With r2SCAN meta-GGA, we obtain for O6SnSrW (space group P312) (remark: doubtful) a hole mass (harmonic mean over directions) of 6.044 m_e.

With HSE06 hybrid DFT, we obtain for purple plague (Al2Au) (space group Fm-3m) (+1.2% biaxial strain in the (001) plane) a density of states within about 0.2 eV of the Fermi level of 0.265 states/eV per atom, a mean Fermi velocity of 12.33 10⁵ m/s, an energy relative to the unstrained cell of 1.209 meV/atom and a mean in-plane stress, positive in tension of 1.165 GPa.

With r2SCAN+D3(BJ), we obtain for Ga2TeSH2 (space group P1) a calculated band gap of 1.8 eV.

Calculations on AuP (space group Imma) with LDA (VWN) yield a calculated band gap of 0.0 eV.

Calculations on NiAs-type MgSe (space group P63/mmc) with PET-MAD-S 1.6 (machine-learned potential) yield a mean lattice thermal conductivity at 300 K of 5.469 W/(m K), a lattice thermal conductivity across the c axis at 300 K of 4.851 W/(m K), a lattice thermal conductivity along the c axis at 300 K of 6.706 W/(m K) and a mean lattice thermal conductivity at 300 K with a single isotope of each element of 5.659 W/(m K).

Calculations on CMo4NSi2 (space group P-3m1) (on the lattice of Ti4Si2CN) with r2SCAN meta-GGA yield a density of states within about 0.2 eV of the Fermi level of 0.846 states/eV per atom.

Calculations on hexagonal diamond Si (space group P63/mmc) (+1.5% biaxial strain in the (10-10) plane) with modified Tersoff (force field) yield a volume of 20 Å³ per atom. In the lab, unstrained Si (Fd-3m) shows a volume of 20.02 Å³/atom (diffraction).

With GGA-PBEsol, we obtain for RhV8 (space group I4/mmm) a bulk modulus of 215 GPa.

With rMS-RPBEl, we obtain for CIr (space group P6_3/mmc) (on the lattice of IrB) a density of states within about 0.2 eV of the Fermi level of 0.760 states/eV per atom.

With HSE06 hybrid DFT, we obtain for AlAuC2Nb4 (space group P-6m2) (remark: doubtful: it includes the strain energy of another functional's geometry) a formation energy of -0.6 eV per atom.

With r2SCAN meta-GGA, we obtain for tetragonal YNbO4 (space group I41/a) (+0.75% uniaxial strain along [001]) a static dielectric constant of 18.

Calculations on Hg2I4BrCl (space group P1) with rVV10 yield a formation energy of -0.6 eV per atom.

Calculations on BiCaMg2N (space group P4/mmm) with PBEsol+D3 yield a volume of 19 Å³ per atom.

Calculations on rutile MoO2 with DFT-LDA yield a density of states within about 0.2 eV of the Fermi level of 1.034 states/eV per atom, a spin polarisation near the Fermi level of 30.24 % and a largest spin moment on one atom of 0.803 μB.

Calculations on AlIr2Nb (space group Fm-3m) with WC yield a calculated band gap of 0.0 eV.

With r2SCAN+D3(BJ), we obtain for AuCl2CuS4 (space group C2) a mean electron effective mass of 0.48 electron masses.

Calculations on Pd2AuIn4 (space group C2/m) with GGA-PBEsol (remark: doubtful: the k-mesh, or the interpolation on it, may be too coarse; without LO-TO splitting) yield a highest zone-center phonon frequency of 168 cm⁻¹.

With PBEsol0, we obtain for CsRhTe2 (space group R-3m) a volume of 29 Å³ per atom.

With r2SCAN meta-GGA, we obtain for 8H-CSi (+3% uniaxial strain along [0001]) a lowest optical phonon at the zone centre (negative if imaginary) of 113.4 cm⁻¹, a mean lattice thermal conductivity at 300 K of 278.8 W/(m K), a lattice thermal conductivity across the c axis at 300 K of 314.4 W/(m K), a lattice thermal conductivity along the c axis at 300 K of 207.5 W/(m K) and a mean lattice thermal conductivity at 300 K with a single isotope of each element of 312.8 W/(m K). In the lab, unstrained CSi (4H, P63mc) shows a thermal conductivity of 5 W/(cm K) and a thermal conductivity of 345 W/(m K) (single crystal, along c, 300 K, semi-insulating). In the lab, unstrained CSi (6H, P63mc) shows a thermal conductivity of 490 W/(m K) (single crystal, in the basal plane, 300 K, high purity).

Calculations on BaSnSeO6 (space group P312) with SevenNet-0+D3(BJ) (machine-learned potential) (remark: without LO-TO splitting) yield a highest zone-center phonon frequency of 640 cm⁻¹.

Calculations on Al4Ca2CuPd (space group Amm2) with r2SCAN meta-GGA yield a density of 3.797 g/cm³, a mean distance to the nearest neighbour of 2.615 Å, a lattice constant a of 7.185 Å, a lattice constant b of 4.152 Å, a lattice constant c of 10.50 Å and a mean distance from the Ca site to its 17 nearest neighbours of 3.397 Å.

With PET-OMAD-S (machine-learned potential), we obtain for α-quartz O2Si (space group P3_221) (+6.75% shear strain between [1-100] and [0001]) an energy relative to the unstrained cell of 10.23 meV/atom and a shear stress of 3.829 GPa.

Calculations on Cu2MnGeSe3Te (space group Cm) with LAK (remark: doubtful: it includes the strain energy of another functional's geometry) yield a formation energy of -0.4 eV per atom.

Calculations on Cl3InLi2 (space group Immm) with PET-MAD-S 1.6 (machine-learned potential) yield a bulk modulus of 27 GPa.